DFT results

Within r2SCAN meta-GGA, spinel HgAl2S4 is found to have a volume of 20 Å³/atom. As measured, HgAl2S4 (I-4) has a volume of 22.07 Å³/atom (diffraction).
Within r²SCAN+rVV10, Tl8TiO6 in R-3 is found to have a volume of 21 Å³/atom.